Calculated properties

rock-salt titanium carbide by PBE -> density of states within about 0.2 eV of the Fermi energy 0.149 states/eV per atom, Hill-averaged shear modulus G<sub>H</sub> 181.9 GPa, E<sub>VRH</sub> 439.7 GPa, C11 520.2 GPa, C12 117.5 GPa, C44 169.9 GPa; vs experiment: shear modulus 186 GPa (single crystal, 298 K), Young's modulus 462 GPa (298 K, average value), C11 513 GPa (halite, single crystal), C12 110 GPa (single crystal), C44 178.8 GPa
FeCo7 (P4/mmm) by PBEsol -> volume 10.5 Å3/atom
Sc<sub>3</sub>BSn (Pm-3m) by revTPSS -> volume 19.8 Å3/atom; vs experiment: volume 19.10 Å³/atom (diffraction)
zirconium silicate (F-43m) by rigid-ion Morse (force field) -> volume 24.4 Å3/atom; vs experiment: ZrSiO4 (I41/amd): volume 10.91 Å³/atom (diffraction)
PbSi<sub>7</sub>C<sub>8</sub> (R3m), +0.5% (0001) biaxial strain by PET-OMat-S (machine-learned potential) -> E<sub>strained</sub> − E<sub>unstrained</sub> 0.791 meV atom⁻¹, ⟨σ<sub>∥</sub>⟩ (tension positive) 2.246 GPa
Fe5ZnO8 (F-43m), -1.2% uniaxial strain along [110] by PBE (remark: doubtful) -> density of states within about 0.4 eV of the Fermi energy 0.514 states/eV per atom, spin polarization near the Fermi level -40.43 %
Ag<sub>3</sub>Li<sub>2</sub> (I4/mmm), biaxially strained by +2.4% in the (001) plane, cell otherwise fixed by PBEsol -> ⟨d<sub>NN</sub>⟩ 2.730 Å, shortest Li–X distance (X in the first shell) 2.718 Å, maximum first-shell Li–neighbour separation r<sub>max</sub> 3.288 Å
Pt<sub>7</sub>Co<sub>6</sub>Fe (P4/mmm), -0.5% (001) biaxial strain by EAM (force field) -> volume 12.8 Å3/atom
MgGeC<sub>2</sub>N<sub>4</sub> (C2/m) by PBE -> hole eff. mass (directional harmonic avg.) 0.388 m₀
CuPt-ordered GaInSb<sub>2</sub> (R3m) by PBE -> energy difference ΔE with respect to the P3m1 phase -11.78 meV atom⁻¹
Cr<sub>2</sub>SbO<sub>6</sub> (P4<sub>2</sub>/mnm) by PBE+U -> magnetic moment per atom 0.56 μ_B/atom
Fe6ZnGa (P2/m) by PBE -> magnetic moment per atom 1.73 μ_B/atom
ZnPt<sub>3</sub>O<sub>6</sub> (Cmmm) by PET-OMat-S (machine-learned potential) -> volume 11.6 Å3/atom
Mg<sub>2</sub>GeSiO<sub>6</sub> (R3) by rigid-ion Morse (force field) (remark: without LO-TO splitting) -> highest phonon wavenumber at q = 0 (without LO–TO splitting) 892 1/cm
CaCu5-type Co<sub>5</sub>La, +2% (0001) biaxial strain by PBE -> magnetic moment per atom 1.16 μ_B/atom; vs experiment: unstrained Co5La (P6/mmm): saturation moment per atom 1.22 μB
CaPt3O6 (Cmmm) by MACE-MPA-0 (machine-learned potential) -> K<sub>0</sub> 167 GPa
rock-salt PbSe (Fm-3m), -1% biaxial strain in the (001) plane by PBE+rVV10L -> E<sub>strained</sub> − E<sub>unstrained</sub> 2.717 meV atom⁻¹, ⟨σ<sub>∥</sub>⟩ (tension positive) -1.463 GPa
W<sub>2</sub>S<sub>3</sub>Se, nanosheet, +4% uniaxial strain along the shortest lattice vector, other dimensions fixed by PET-OMAD-S (machine-learned potential) -> E<sub>strained</sub> − E<sub>unstrained</sub> 19.21 meV atom⁻¹, uniaxial stress (tension positive) 5.129 N/m
tetragonal rutile tin dioxide, +1% (001) biaxial strain by PBE -> hole eff. mass (directional harmonic avg.) 1.491 m₀, E<sub>strained</sub> − E<sub>unstrained</sub> 1.821 meV atom⁻¹, ⟨σ<sub>∥</sub>⟩ (tension positive) 2.545 GPa
Ga<sub>3</sub>AlO<sub>6</sub> (R3), +2% (0001) biaxial strain by PBE -> unit-cell parameter a 5.095 Å, c 13.32 Å, mass per unit volume 5.523 g/cm^3, ⟨d<sub>NN</sub>⟩ 1.948 Å, shortest Al–X distance (X in the first shell) 1.921 Å, maximum first-shell Al–neighbour separation r<sub>max</sub> 2.002 Å
Fe2Co3Pt3 (P-4m2) by r2SCAN -> density of states within about 0.2 eV of the Fermi energy 0.609 states/eV per atom, spin polarization near the Fermi level -56.71 %, highest spin magnetic moment among all atomic sites 3.278 μB
CoCu<sub>2</sub>Au (F-43m) by r2SCAN+rVV10 (remark: doubtful: it includes the strain energy of another functional's geometry) -> formation energy per atom 0.13 eV atom⁻¹
iridarsenite (iridium diarsenide) (P2<sub>1</sub>/c) by r2SCAN -> volume 17.7 Å3/atom; vs experiment: volume 17.34 Å³/atom (diffraction)
Ni<sub>3</sub>CoGe<sub>2</sub>Si<sub>2</sub> (Pm), +2.4% (001) biaxial strain by PBE -> density of states within about 0.2 eV of the Fermi energy 0.303 states/eV per atom
Bi<sub>2</sub>Sn<sub>4</sub>Cu<sub>5</sub>Au (Cm) by r2SCAN -> calculated band gap 0.00 eV
Ge<sub>2</sub>ScGaTe<sub>5</sub> (P3m1) by HSE03 -> calculated band gap 0.00 eV
Ga<sub>2</sub>In<sub>2</sub>P<sub>3</sub>Sb (Amm2), uniaxial strain ε = -0.8% along [100] by MACE-MPA-0 (machine-learned potential) -> E<sub>strained</sub> − E<sub>unstrained</sub> 0.396 meV atom⁻¹, uniaxial tensile stress (negative in compression) -0.615 GPa
MoWO<sub>6</sub>, nanosheet by LDA (remark: doubtful) -> conduction band minimum below the vacuum level 6.90 eV
InAlSc<sub>2</sub>N<sub>4</sub> (Pmm2) by PBE -> calculated minimum direct energy gap 1.516 eV
Al<sub>2</sub>LuLaO<sub>6</sub> (P4/mmm) by r2SCAN -> effective mass of electrons 0.51 m₀
Sn3Ge5 (P3m1), +0.5% biaxial strain in the (0001) plane by PET-OMat-S (machine-learned potential) -> E<sub>strained</sub> − E<sub>unstrained</sub> 0.490 meV atom⁻¹, ⟨σ<sub>∥</sub>⟩ (tension positive) 0.553 GPa
Al<sub>3</sub>In<sub>2</sub>N<sub>5</sub> (R3m), +2% (0001) biaxial strain by PBEsol -> calculated minimum direct energy gap 0.999 eV